Calculations on In2Sc4GaN7 (No. 44) with PBE yield a mean atomic volume of 11.8 Å3/atom.

Calculations on tetragonal zirconium oxide sulfide (No. 129) (-3.6% equibiaxial strain in (110)) with PBEsol yield a mean atomic volume of 12.8 Å3/atom. Experiment gives unstrained ZrOS (P213) a volume of 15.40 Å³/atom (diffraction).

Calculations on Zr2CSi (Pmmn) with PBE yield a mean atomic volume of 16.3 Å3/atom.

Calculations on Hf2ZrTiO8 (No. 21) with PBE+SOC yield a mean atomic volume of 13.7 Å3/atom.

With PBE, we obtain for Pd3Nb2Se8 (Pbam) (-3.6% biaxial strain in the (010) plane) a mean atomic volume of 23.1 Å3/atom.

With r²SCAN, we obtain for CdSnO3 (R32) (-1.5% biaxial strain in the (0001) plane) a mean atomic volume of 12.7 Å3/atom.

Calculations on InScN2 (P3m1) with PET-OMat-S (machine-learned potential) yield a mean atomic volume of 15.3 Å3/atom.

With Tersoff (force field), we obtain for Si3C5 (P-43m) (-1.5% biaxial strain in the (001) plane) a mean atomic volume of 9.0 Å3/atom.

With PET-OMAD-S+D3(BJ) (machine-learned potential), we obtain for Al4SeS3 (No. 156) a mean atomic volume of 21.2 Å3/atom.

Calculations on BiSbSe3 (No. 160) (at 4 GPa) with PBEsol yield a mean atomic volume of 24.2 Å3/atom.

With PBE, we obtain for wurtzite cadmium monosulfide (No. 186) a mean atomic volume of 26.2 Å3/atom. Measurements on it find a volume of 25.12 Å³/atom (diffraction).

Calculations on FeCoPt2 (No. 225) with PBEsol (remark: not the ground state) yield a mean atomic volume of 13.3 Å3/atom.

With PET-MAD-S 1.6 (machine-learned potential), we obtain for SrHfBi2Sb4 (No. 123) (+2% equibiaxial strain in (001)) a mean atomic volume of 28.6 Å3/atom.

With PBEsol, we obtain for manganese(II) aluminate spinel (remark: not the ground state) a mean atomic volume of 9.8 Å3/atom.

Calculations on AgGaSeTe (No. 156) (-1.6% strain applied along the [0001] axis) with PBEsol yield a mean atomic volume of 21.9 Å3/atom.

With PBEsol, we obtain for Pb2TiSnO6 (P4/mmm) (at 12 GPa) a mean atomic volume of 12.1 Å3/atom.

With PBEsol, we obtain for InZnAlO4 (No. 160) a mean atomic volume of 11.8 Å3/atom.

Calculations on HoAuSn (F-43m) (+2% biaxial strain in the (001) plane) with MACE-MPA-0 (machine-learned potential) yield a mean atomic volume of 25.7 Å3/atom. Measurements on unstrained HoAuSn (F-43m) find a volume of 24.22 Å³/atom (diffraction).

With LDA, we obtain for LiNiP (No. 62) a mean atomic volume of 11.8 Å3/atom.

With SevenNet-l3i5 (machine-learned potential), we obtain for scandium orthoaluminate (No. 8) (-3.6% strain applied along the [001] axis) a mean atomic volume of 11.2 Å3/atom. Experimentally, unstrained ScAlO3 (Pnma) has a volume of 9.30 Å³/atom (283 K, diffraction).

With PBEsol, we obtain for Li4NiHg2Sn (No. 160) a mean atomic volume of 16.1 Å3/atom.

Calculations on Fe2GeC4 (No. 227) with PBEsol yield a mean atomic volume of 9.7 Å3/atom.

Calculations on GaAl2N3 (P3m1) with PBEsol yield a mean atomic volume of 10.8 Å3/atom.

Calculations on CdHgSSe (No. 160) (-3% equibiaxial strain in (0001)) with Stillinger-Weber (force field) yield a mean atomic volume of 25.4 Å3/atom.

Calculations on VHfCN (No. 160) (-1% equibiaxial strain in (0001)) with SevenNet-l3i5 (machine-learned potential) yield a mean atomic volume of 10.3 Å3/atom.

Calculations on PtPd2NiSi4 (No. 6) with PBEsol yield a mean atomic volume of 14.0 Å3/atom.

With PBE, we obtain for YScIn2N4 (No. 69) a mean atomic volume of 13.1 Å3/atom.

Calculations on Ru4Ge3Si (No. 146) with PBE yield a mean atomic volume of 14.3 Å3/atom.

With PBEsol, we obtain for delafossite YCuO2 (R-3m) (+0.5% uniaxial strain along [0001]) a mean atomic volume of 15.1 Å3/atom.

Calculations on ZrSn2S6 (No. 12) (-2.25% equibiaxial strain in (001)) with r²SCAN+D3(BJ) yield a mean atomic volume of 22.3 Å3/atom.

With PBEsol, we obtain for Fe2NiB (No. 82) (+1.5% equibiaxial strain in (001)) a mean atomic volume of 9.3 Å3/atom.

With rev-vdW-DF2, we obtain for MgCdCu2O4 (No. 99) (at 7.5 GPa) a mean atomic volume of 11.3 Å3/atom.